## AlInO3 (P63/mmc, No. 194), (10-10) face, 11.3 Å thin film
PBE0@PBE results
theoretical band gap: 3.68 eV

## RbKGeF6 (P3m1), (11-20) surface, 8.8 Å film
HSE06@PBE results
theoretical band gap: 7.53 eV

## monoclinic InGaO3 (C2/m), (100) surface, 12.9 Å film
HSE06@PBE results
remark: doubtful: differences from other cells or methods may come from unequal k-meshes, smearings or other settings
theoretical band gap: 3.16 eV
expt.: bulk InGaO3 (β-Ga2O3 type, C2/m): band gap = 3.3 eV (approximate)

## Pb4SnS3Te2 (I4mm, No. 107), (010) face, 12.5 Å thin film
optB88-vdW results
theoretical band gap: 0.55 eV

## ZnGaPS (R3m, No. 160), (11-20) face, 5.7 Å thin film
HSE06@PBE results
theoretical band gap: 2.00 eV

## rocksalt ZnO
HSE06 results
theoretical band gap: 2.65 eV
expt.: ZnO (P63mc): band gap = 3.3 eV (298 K)

## SnSe2, 2D form
PBE+D3(BJ) results
theoretical band gap: 0.84 eV

## ZrTi3B8 (P6/mmm)
revTPSS results
theoretical band gap: 0.00 eV

## Hf2TiC2O (I4/mmm), (110) surface, 6.8 Å film
PBEsol results
theoretical band gap: 0.00 eV

## KMgAs (P63mc, No. 186), (11-20) face, 4.5 Å thin film
HSE06@PBE results
theoretical band gap: 1.60 eV

## α-Sn, (110) face, hydrogen-terminated film, 9.4 Å thick
PBE results
theoretical band gap: 0.32 eV
expt.: bulk Sn (α (gray tin), Fd-3m): band gap = 0.0 eV (zero-gap)

## ordered Ti0.5Zr0.5Ge0.5Si1.5 (C222, No. 21)
r2SCAN+D3(BJ)-ATM results
theoretical band gap: 0.00 eV

## In4Ga2TeSe5 (Cm, No. 8)
PBE+D4 results
theoretical band gap: 0.34 eV

## ZnGa2S4 (I-42m, No. 121), (101) face, 14.0 Å thin film
HSE06@PBE results
theoretical band gap: 3.09 eV

## ordered W0.5Mo0.5SeTe (Cm, No. 8), 2D form, layer number N = 1
HSE06@PBE results
theoretical band gap: 1.81 eV

## Sc2TaVO8 (I-4)
HSE06 results
theoretical band gap: 4.01 eV

## ordered Al0.5Ga0.5N (P4/mmm, No. 123)
HSE06 results
theoretical band gap: 2.53 eV

## ScAl2InO6 (R3, No. 146)
HSE06 results
theoretical band gap: 5.24 eV

## S (Cmmm, No. 65), (001) face, 7.7 Å thin film
PBE+D3(BJ) results
theoretical band gap: 0.00 eV
expt.: bulk S (Fddd): band gap = 2.65 eV (direct)

## TaVS5 (Pmm2, No. 25)
PBE+D3(BJ) results
theoretical band gap: 0.00 eV

## Li2TaSbO6 (R-3, No. 148)
HSE06@PBE results
theoretical band gap: 4.96 eV

## KAgTe (P4/nmm, No. 129), (100) face, 14.2 Å thin film
HSE06 results
theoretical band gap: 1.63 eV

## rutile HfO2 (P42/mnm, No. 136), (001) face, 8.0 Å thin film
PBEsol results
remark: doubtful
theoretical band gap: 3.19 eV
expt.: bulk HfO2 (monoclinic, P21/c): band gap = 5.8 eV

## K4ZnP2 (R-3m, No. 166)
PBE+D3 results
theoretical band gap: 0.91 eV

## Nb3B2 (P4/mbm)
LDA results
theoretical band gap: 0.00 eV
expt.: band gap = 0 eV (metallic, no gap)

## ordered Cs0.5K0.5Br (P-3m1, No. 164), (11-20) face, 9.4 Å thin film
PBEsol results
theoretical band gap: 4.06 eV

## ordered Sn0.5Si0.5HfO4 (P-1, No. 2)
PBEsol results
theoretical band gap: 2.67 eV

## thortveitite-type Y2Si2O7
PBEsol results
theoretical band gap: 4.70 eV

## MgGeN2 (P3m1, No. 156), (11-20) face, 9.6 Å thin film
HSE06 results
theoretical band gap: 1.97 eV
expt.: MgGeN2 (Pna21): band gap = 4.28 eV (film, optical transmittance)

## BeSnP2, thin film exposing the (110) face, thickness: approx. 10 Å, indexing: ordered cell
HSE06@PBE results
theoretical band gap: 1.05 eV

## PbFCl-type SrFBr
PBE0@PBE results
theoretical band gap: 7.14 eV

## Li2HfO3 (C2/c, No. 15)
HSE06@PBE results
theoretical band gap: 6.25 eV